When K2Se5 (C2/m) (at 2 GPa) is calculated with HSE06, the computed band gap is 1.43 eV.

We ran r2SCAN on In2ZnSiO4 (C2/m, No. 12) (+3% (001) biaxial strain) and found that its lattice constant a is 13.34 Å, its lattice constant b is 2.962 Å, its lattice constant c is 5.148 Å, its density is 6.370 g/cm³, its mean distance to the nearest neighbour is 1.969 Å and its shortest distance from In to its first shell of neighbours is 2.277 Å.

When CoCu3 (I4/mmm) is calculated with PBEsol, the lowest optical phonon at the zone centre (negative if imaginary) is 190.0 cm⁻¹.

As measured, SrNbNO2 (alloy, I4/mcm) has a band gap of 1.9 eV (optical absorption edge). We ran mBJ on SrNbNO2 (Ima2) and found that its computed band gap is 2.29 eV.

We ran r2SCAN on mu-phase Ta7Fe6 and found that its density is 13.78 g/cm³, its mean distance to the nearest neighbour is 2.586 Å, its lattice constant a is 4.938 Å, its lattice constant c is 27.41 Å and its mean distance from the Fe site to its 12 nearest neighbours is 2.704 Å.

We ran PBEsol on LaHfSbO6 (P312, No. 149) and found that its shear modulus (Hill average) is 55.35 GPa, its Young's modulus (Hill average) is 146.4 GPa, its elastic constant C11 is 256.3 GPa, its elastic constant C12 is 129.5 GPa and its elastic constant C13 is 96.03 GPa.

When Rh7Pt (Fmm2) is calculated with PET-OMat-S (machine-learned potential), the energy of formation is 0.04 eV/atom.

We ran PBEsol+DMFT on HfCoGe (Pnma) (-1.2% biaxial strain in the (001) plane) and found that its computed band gap is 0.00 eV.

When GaAsS4 (I-4, No. 82) is calculated with PBEsol, the shear modulus (Hill average) is 13.66 GPa, the Young's modulus (Hill average) is 33.39 GPa, the elastic constant C11 is 36.67 GPa, the elastic constant C12 is 0.14 GPa and the elastic constant C13 is 22.00 GPa.

We ran MACE-MPA-0 (machine-learned potential) on WO2 (I4_1/amd, No. 141) (remark: doubtful: it includes the strain energy of another functional's geometry) and found that its energy relative to the R3m structure is -349.4 meV/atom.

We ran LDA on WNi3 (Pmmn, No. 59) and found that its computed band gap is 0.00 eV.

We ran AM05 on Ca2TeF2 (P-3m1, No. 164) (-1.5% (11-20) biaxial strain) and found that its mean electron mass is 0.56 m_e.